MoAsTe in P63/mmc, no. 194 by r2SCAN+D4 -> volume 22.3 Å^3/atom
double perovskite Ba2YSbO6 by DFT-HSE06 -> total magnetic moment per atom 0.00 μB per atom
OsTe2 in Pnnm by DFT-HSE06 -> calculated smallest valence-to-conduction band separation at the same k-point 1.58 eV
Ca2PI in R-3m, no. 166 by r2SCAN+rVV10 -> highest value of the Brillouin figure n⁷p²/(ρv) 523 10⁻⁹ m² s/kg, pressure coefficient of the mean refractive index 19.72 10⁻³ per GPa, stress-optical constant C_max 7.14 per TPa, maximum M_2 (longitudinal acoustic mode) 12.48 10⁻¹⁵ s³/kg
MgS2 in Pnnm by DFT (LDA) -> TDDFT absorption depth at 30.4 nm 386.4 nm, TDDFT absorption depth at 58.4 nm 22.3 nm, reflectivity at 30.4 nm (TDDFT) 0.18 %, reflectivity at 58.4 nm (TDDFT) 8.5 %, 1/e absorption depth at 30.4 nm normalised to that at 58.4 nm 17.3
GaSe in P-3m1 by HSE06+D3 -> E_form -0.67 eV per atom [observed: GaSe (phase not stated): formation enthalpy = -146.4 kJ/mol (298 K)]
tetragonal CsAuI3 perovskite in I4/mmm, no. 139 by DFT-HSE06 -> calculated smallest valence-to-conduction band separation at the same k-point 0.80 eV [observed: band gap = 1.31 eV]
RaBaPt2 in P-6m2, no. 187 by DFT-r2SCAN -> volume 31.5 Å^3/atom
LaPd2Ge2 in I4/mmm, no. 139 by DFT-r2SCAN -> E_form -0.89 eV per atom
Pb2WO5 in Cc, no. 9 by DFT-PBEsol -> total magnetic moment per atom 0.00 μB per atom
HoNb21O54 in P2 by DFT-HSE06 (remark: 4f levels left out) -> calculated smallest valence-to-conduction band separation at the same k-point 3.53 eV
PbTaBrF6 in Cm, no. 8 by DFT-r2SCAN -> E_form -2.94 eV per atom
LaZnPO in P4/nmm, no. 129 by DFT-r2SCAN -> calculated Kane energy E_P of the lowest direct interband transition 0.00 eV, calculated absorption onset relative to the band gap 1.24 eV
LiOs2Be7Si2 in P3m1 by DFT-PBEsol -> volume 9.4 Å^3/atom
MgNi2Be2 in I4/mmm, no. 139 by DFT-r2SCAN -> density ρ 4.56 g/cc, decomposition energy (negative if stable) 357 meV per atom, atomization energy per atom 3.73 eV per atom, DOS(E_F) 0.42 per eV per atom
BiTeCl in Pnma, no. 62 by r2SCAN+rVV10 -> volume 32.7 Å^3/atom
SrNiAsH2 in P-6m2, no. 187 by phonons alone in PBEsol, at 300 K -> 300 K mean free path of conduction electrons 8.7 nm
KNaNiP in P21/m, no. 11 by r2SCAN+rVV10 -> E_form -0.37 eV per atom
Zr3Zn in P4/mmm, no spin by DFT-r2SCAN -> density ρ 6.69 g/cc, DOS(E_F) 1.04 per eV per atom
AgPr3Cu2Cl12 in P-6, temperature: 300 by PET-OMat, anharmonic (SCPH), static frequency at 300 K, on a structure that the potential relaxed and DFT didn't -> static SCPH frequency of the lowest zone-center optical mode at 300 K using an MLIP 34 cm⁻¹
pyrite-type RhTe2 by r2SCAN+rVV10 -> volume 22.6 Å^3/atom [observed: volume = 22.27 Å³/atom (diffraction)]
LiBe2F5 in Ccc2, no. 37 by r2SCAN+rVV10 -> volume 17.3 Å^3/atom
KSi4(SeH)3Se7 in R3, no. 146 by r2SCAN+rVV10 -> density ρ 3.02 g/cc, atomization energy per atom 3.48 eV per atom
TiAuAl in P63/mmc by r2SCAN+rVV10 -> largest atomic magnetic moment 0.79 Bohr magnetons, magnetisation μ_0M 0.00 T, absolute value of the spin polarization at E_F 0.0 %, min(E_non-FM) − E_FM -12 meV per magnetic atom
Ac3Rh2Au2 in Cmmm, no. 65 by anisotropic Eliashberg theory in r2SCAN -> anisotropic Migdal–Eliashberg critical temperature T_c calculated with r²SCAN 1.6 K
CsPbF3 in R3c, no. 161 by DFT-HSE06 -> calculated bandgap 4.80 eV
SmHfN2 in R-3m, no. 166 by PBEsol, quasi-harmonic to first order -> average linear thermal expansion coefficient at 300 K (PBEsol) 7.0 ppm/K, mean linear CTE (300–1000 K, PBEsol) 8.1 ppm/K, average Grüneisen parameter at 300 K (PBEsol) 1.75, PBEsol thermal pressure coefficient at 300 K 4.51 MPa/K
MgZnSi in F-43m, no. 216 by DFT-r2SCAN -> density ρ 3.70 g/cc, decomposition energy (negative if stable) 134 meV per atom, atomization energy per atom 2.62 eV per atom, DOS(E_F) 0.14 per eV per atom
In3ICl2 in P21/m, no. 11 by r2SCAN+rVV10 -> E_form -0.84 eV per atom
BiScO2Br2 in Pmma, no. 51 by DFT-HSE06 -> calculated smallest valence-to-conduction band separation at the same k-point 4.45 eV
CuAlTe2 in P-4m2, no. 115 by DFT-r2SCAN -> volume 27.4 Å^3/atom
BaPdP in P63/mmc by DFT-r2SCAN -> volume 24.4 Å^3/atom